Calculated properties

1. LiNb(AsO4)2 [C2/m]: r²SCAN+rVV10 shear modulus G 36 GPa, tensile modulus 83.3 GPa
2. ZnBaSbAs [#129]: PBE magnetic moment per atom 0.0 μ_B/atom
3. TaLiS2 [#160]: HSE06 calculated minimum direct band gap 2.20 eV
4. Cs3MnI5 [I4/mcm]: r²SCAN+U+rVV10 (remark: the magnetic order is undecided) maximum local magnetic moment 4.50 μB, μ_0M 0.14 T, min(E_non-FM) − E_FM 0.0 meV per magnetic atom
5. Ba2RuO5 [P4/mmm]: r2SCAN cell volume per atom 17 Å3/atom
6. MnTh [#11]: r2SCAN maximum local magnetic moment 3.68 μB, μ_0M 0.00 T, magnitude of the spin polarization at the Fermi level 0.0 %, min(E_non-FM) − E_FM -6 meV per magnetic atom
7. Sc2CoGe2 [C2/m]: r2SCAN shear modulus G 69 GPa, tensile modulus 171 GPa
8. BeGeN2 [#33]: HSE06 calculated minimum direct band gap 5.10 eV, theoretical density 4.99 g/cm3; vs experiment: BeGeN2 (Pmc21): band gap = 4.9 eV (powder, diffuse reflectance)
9. TiNiGa [P-62m]: r2SCAN magnetic moment per atom 0.1 μ_B/atom
10. MgKBr3 [#62]: PBE formation energy -1.6 eV atom⁻¹
11. LuCs3Cl6 [#87]: r2SCAN formation energy -2.4 eV atom⁻¹
12. BiSrO2Cl [#12]: r²SCAN+rVV10 cell volume per atom 20 Å3/atom